{"formula": "Sc2Mn2GeSiC", "sg": "Cm", "xc": "r2SCAN", "E_f [eV/atom]": -0.6}
{"formula": "Ca₃Ga₈Pd₃", "sg": "Immm", "xc": "r2SCAN", "bare conduction-electron plasma energy Ep [eV]": 3.80, "unscreened plasma energy (minimum over polarisation directions) [eV]": 3.04, "lowest plasmon energy [eV]": 13.47, "−ε′/ε″ (633 nm)": 0.13, "solar absorptivity of the opaque material [%]": 40, "T_vis of a 10 nm film [%]": 20}
{"formula": "C3H7MnNO6", "sg": "Pna21", "xc": "HSE06", "calculated min. direct gap [eV]": 4.93}
{"formula": "Co₂HfSc₂", "sg": "C2/c", "xc": "r2SCAN", "D(EF) with spin-orbit interaction [per eV per atom]": 0.74, "E_coh with spin-orbit coupling [eV/atom]": 4.81}
{"formula": "Cm4Zr3TiO14", "sg": "R-3m", "xc": "r2SCAN", "occupation n_3d per Ti atom": 1.9, "occupied Ti 3d band center relative to the valence band maximum [eV]": -3.70, "occupation n_2p per O atom": 4.9, "occupied O 2p band center relative to the valence band maximum [eV]": -2.93}
{"formula": "Zr3TiRu4", "sg": "Pmmm", "case": "99Ru Mössbauer spectrum", "xc": "r2SCAN", "mean IS (vs. metallic Ru) [mm/s]": -0.04}
{"formula": "LaPdSi₂", "sg": "Cmcm", "xc": "r2SCAN", "E_f [eV/atom]": -0.9}
{"formula": "CuNiSbSe₃", "sg": "P2₁2₁2₁", "xc": "r2SCAN", "energy separation between the two highest valence bands [eV]": 0.00}
{"formula": "AsScSr", "sg": "I4/mmm", "xc": "r²SCAN+rVV10", "400–700 nm absorption cross section per volume of a sphere in water in the small-particle limit [μm²/μm³]": 9.5, "700–1350 nm absorption cross section per volume of a sphere in water in the small-particle limit [μm²/μm³]": 9.5}
{"formula": "WCrMnAl", "sg": "F-43m", "xc": "r2SCAN", "occupation n_3p per Al atom": 2.5, "centroid of the occupied Al 3p PDOS (EF = 0) [eV]": -3.77}
{"formula": "La3BiPN", "sg": "P21/m", "xc": "r²SCAN+rVV10", "CIE L*": 66, "redness (a*)": 0.00, "b*": 1, "C*ab": 1}
{"formula": "KCaPmBr6", "sg": "P-31c", "xc": "r²SCAN+rVV10", "remark": "4f levels left out", "E_hull [meV atom⁻¹]": 36, "mass density [g cm⁻³]": 3.59}
{"formula": "AuCs₃Te", "sg": "P2₁/m", "xc": "r²SCAN+rVV10", "volume per atom [Å^3/atom]": 46}
{"formula": "MoSSe₂TeW", "sg": "P3m1", "xc": "r²SCAN+rVV10", "elastic shear modulus [GPa]": 35.4, "modulus of elasticity in tension [GPa]": 86.4, "Poisson's ratio": 0.22, "mass density [g cm⁻³]": 7.83, "B [GPa]": 39.9, "universal anisotropy": 3.7}
{"formula": "ordered CsBr₀.₈Cl₀.₂", "sg": "I4/mmm", "xc": "r²SCAN+rVV10", "Cs–Cl nearest-neighbor distance [Å]": 3.49, "Cs–Br nearest-neighbor distance [Å]": 3.57}
{"formula": "Ga₃Ni₇", "sg": "C2/m", "xc": "r2SCAN", "E_f [eV/atom]": -0.3}
{"formula": "Rb2CaPbCl6", "sg": "P21/c", "xc": "r²SCAN+rVV10", "occupation n_4p per Rb atom": 6.0, "occupied Rb 4p band center relative to the valence band maximum [eV]": -8.86, "occupation n_6s per Pb atom": 2.0, "occupied Pb 6s band center relative to the valence band maximum [eV]": -5.55, "occupation n_6p per Pb atom": 1.2, "occupation n_3p per Cl atom": 5.7}
{"formula": "BeTe", "sg": "F-43m", "lab value": "BeTe (F-43m): C11 = 89 GPa (film, Raman frequencies of folded acoustic phonons)", "xc": "r2SCAN", "elastic tensor component C11 [GPa]": 101, "elastic tensor component C12 [GPa]": 38.3, "elastic tensor component C44 [GPa]": 52.3}
{"formula": "C₁₆H₁₃N₃S", "sg": "P-1", "xc": "r²SCAN+rVV10", "volume per atom [Å^3/atom]": 10}
{"formula": "Co₂RhY₅", "sg": "I4/mcm", "xc": "r2SCAN", "elastic shear modulus [GPa]": 13.0, "modulus of elasticity in tension [GPa]": 36.6, "Poisson's ratio": 0.41, "mass density [g cm⁻³]": 6.00, "B [GPa]": 69.6, "universal anisotropy": 1.0}
{"formula": "Ru5IrGa6", "sg": "Immm", "xc": "r2SCAN", "D(EF) with spin-orbit interaction [per eV per atom]": 0.77}
{"formula": "AcBr₆Cs₂K", "sg": "P2₁/c", "xc": "r²SCAN+rVV10", "Ac–Br nearest-neighbor distance [Å]": 3.01, "K–Br nearest-neighbor distance [Å]": 3.16, "Cs–Br nearest-neighbor distance [Å]": 3.61}
{"formula": "CuF₆Si", "sg": "P-1", "xc": "r2SCAN", "electron effective mass along the c axis [m_0]": 6.9, "conduction-band effective mass at 5° from the a axis [m_0]": 41}
{"formula": "PuTe", "sg": "Pm-3m", "xc": "r²SCAN+rVV10", "400–700 nm absorption cross section per volume of a sphere in water in the small-particle limit [μm²/μm³]": 9.9, "700–1350 nm absorption cross section per volume of a sphere in water in the small-particle limit [μm²/μm³]": 7.8}